DFT results

r²SCAN+U+rVV10 run on In2Ti5O11 [P-1] finished: crystallographic density Dx = 3.58 g/cm^3
PBEsol run on ZrSiS [P4/nmm] finished: magnetic moment per atom = 0.0 μB per atom
HSE06 run on barium tetragermanate-type BaSi4O9 [P321] finished: calculated band gap = 6.5 eV
r2SCAN run on CoRh3 [P63/mmc] finished: enthalpy of formation = 0.0 eV/atom
r2SCAN run on CsSc4As2Te3 [P-6m2] finished: volume = 27 Å³ per atom
r2SCAN run on Y3As2Se [Immm], neutral Se monovacancy (V_Se) finished: vacancy-induced change in total magnetic moment = 0.00 Bohr magnetons
r²SCAN+rVV10 run on CuInTe2 [P41212] finished: volume = 31 Å³ per atom; vs expt.: CuInTe2 (I-42d): volume 29.33 Å³/atom (diffraction)
HSE06 run on Ca2YAu2O4Cl [P-3m1] finished: calculated direct band gap = 3.80 eV, calculated E_gap with SO coupling = 3.46 eV
r²SCAN+rVV10 run on LiSr4BiTe3 [P4/nmm] finished: crystallographic density Dx = 5.07 g/cm^3, decomposition energy (negative if stable) = 15 meV per atom, energy of cohesion = 3.83 eV/atom
r2SCAN run on W2Mo2C3 [Pmn21], NM calculation finished: calculated band gap = 0.0 eV
r²SCAN+U run on Lu2WO6 [P2/c] finished: crystallographic density Dx = 9.74 g/cm^3
r2SCAN run on EuCu6HfSb6F42 [R-3] (remark: the magnetic order is undecided) finished: magnetic moment per atom = 0.1 μB per atom
r2SCAN run on Sr3Lu2Si3O12 [Ia-3d], (211) surface (remark: may be polar) finished: specific surface energy = 1.8 J/m²
r2SCAN run on NaAg3Th2O6 [C2/m], (100) surface plane finished: specific surface energy = 0.6 J/m²
PBEsol run on Na7O2(PO4) [Cc], (31-1) surface plane finished: specific surface energy = 0.4 J/m²
r²SCAN+rVV10 run on Mg2SiS4 [Fd-3m] finished: volume = 19 Å³ per atom